[r2SCAN meta-GGA] zinc-blende BeO: static dielectric constant ε0 = 7 [experiment: BeO (P63mc): static permittivity 6.5 (ceramic, at 1 MHz)]
[DFT (PBEsol)] LiLuC2O6 (space group #148), +0.8% uniaxial strain along [0001]: static dielectric constant ε0 = 12
[DFT (PBEsol)] CsAuZnSe2 (space group Cmme), +1.12% shear strain between [001] and [100]: static dielectric constant ε0 = 11
[DFT (PBEsol)] Li2LaBiS4 (space group #10): static dielectric constant ε0 = 64
[r2SCAN meta-GGA] Ag2MgSnCl6 (space group R3): static dielectric constant ε0 = 16
[r2SCAN meta-GGA] LiCaYF6 (space group #143): static dielectric constant ε0 = 11
[DFT (PBEsol)] Bi3SbGe2O10 (space group #1): static dielectric constant ε0 = 30
[r2SCAN meta-GGA] InGaTeS5 (space group #1): static dielectric constant ε0 = 14
[DFT (PBEsol)] AlInNb2O8 (space group #3): static dielectric constant ε0 = 24
[DFT (PBEsol)] LuHf2NbO8 (space group #82): static dielectric constant ε0 = 36
[DFT (PBEsol)] K2InBiCl6 (space group R3): static dielectric constant ε0 = 15
[r2SCAN meta-GGA] Zn2SiO4 (space group #122), at 3 GPa: static dielectric constant ε0 = 9 [experiment: Zn2SiO4 (R-3) at ambient pressure: static permittivity 6.6 (polycrystal, millimetre-wave dielectric measurement)]